DFT results

GaSrSi in No. 109, point defect V_Ga^×, 30-atom cell | GGA-PBEsol | electronic density of states near the Fermi level (within about 0.4 eV) 0.435 states/eV per atom
trinickel aluminide in No. 59 | SCAN+rVV10 | electronic density of states near the Fermi level (within about 0.2 eV) 1.222 states/eV per atom
Nb2Cu3O8 in No. 2 | r²SCAN+D3(BJ) (remark: not the ground state) | maximum local spin moment 0.681 μ_B [experimental value: ordered moment = 0.89 μB (for Cu, the larger of two copper sites' moments, at 1.6 K, by neutron diffraction, on a powder)]
(110) NiSc2Mg surface in No. 123, 4.5 Å film | HSE | work function φ 3.38 eV
(110) Pt5Co3Fe2 surface in No. 123, 7.6 Å film | r²SCAN | electronic density of states near the Fermi level (within about 0.2 eV) 0.768 states/eV per atom | spin polarisation of the electronic states near the Fermi level -56.45 % | maximum local spin moment 3.425 μ_B
SnPdF6 in No. 148, point defect In_Sn, 1 in 4 | r²SCAN | a 5.190 Å | cell parameter along the c axis 14.36 Å | doped-site bond distance d_avg, averaged over the 6 nearest neighbours 2.089 Å | volume change per atom -4.610 %
Sr2GdNbO6 in P21/c | MS0 | maximum local spin moment 6.815 μ_B
(10-10) NiCa6Sb2 surface in No. 189, 14.2 Å film | PBEsol+DMFT | largest persistent d-electron local moment in the paramagnet 0.020 μ_B | highest instantaneous on-site magnetic moment of the d electrons 0.874 μ_B | quasiparticle mass enhancement factor m*/m_b 1.022
GaPdRuHf in No. 119 | r²SCAN | a 4.227 Å | cell parameter along the c axis 6.979 Å
Cu2SiSe3 in No. 44 | GGA-PBEsol | lowest q = 0 optical phonon frequency ν_opt (minus sign if imaginary) 51.74 1/cm
WMo2Se4Te2 in Cm, sheet, 1 layer | PET-OMat-S+D3(BJ) (machine-learned potential) | E_f -0.37 eV/atom
(110) Zn2Mg3Sr4 surface in No. 12, 4.3 Å film | GGA-PBEsol (remark: doubtful) | electronic density of states near the Fermi level (within about 0.2 eV) 0.984 states/eV per atom
RhIr2Cr in No. 123 | AM05 | electronic density of states near the Fermi level (within about 0.4 eV) 0.853 states/eV per atom | spin polarisation of the electronic states near the Fermi level 37.51 % | maximum local spin moment 1.691 μ_B
PtPd3Ge2 in No. 15, point defect Bi_Ge, 1 in 8 | HSE | electronic density of states near the Fermi level (within about 0.4 eV) 0.228 states/eV per atom
(110) Ga6ZnCa2 surface in No. 12, 5.0 Å film | WC | work function φ 2.43 eV
CaMg2Pd9 in P4/mmm, neutral Pd vacancy (site 1 of 4), 24-atom cell, from the pure elements | MACE-MPA-0 (machine-learned potential) | defect formation energy 0.98 eV
(0001) Mg3Ba surface in No. 194, 8.0 Å film | optPBE-vdW | work function φ 2.68 eV
(110) clinopyroxene FeNaGe2O6 surface, 13.1 Å film | DFT-LDA (remark: not the ground state) | maximum local spin moment 4.138 μ_B
GaCo2Fe in No. 225 | MACE-MPA-0 (machine-learned potential) | volume per atom 11.8 A^3/atom [experimental value: volume = 11.80 Å³/atom (diffraction)]
SrMnSn in P4/nmm, neutral Sr vacancy, 24-atom cell | r²SCAN | mean outward relaxation of the nearest neighbours around the defect -0.049 Å | maximum host-atom displacement Δr_max 0.151 Å
(100) HgZrS2 surface in No. 15, 9.3 Å film | GGA-PBEsol | computed VBM–CBM gap 0.00 eV
Pt7Ge in Fm-3m, neutral Ge vacancy, 32-atom cell, Pt-rich | r²SCAN | defect formation energy 0.25 eV
AlGa6As7 in No. 146, point defect V_As^× (site 3 of 3), 42-atom cell | r²SCAN | mean outward relaxation of the nearest neighbours around the defect -0.216 Å | maximum host-atom displacement Δr_max 0.575 Å
BaPtGa in P4/nmm, (100) surface, 4.6 Å film | r²SCAN | work function φ 1.93 eV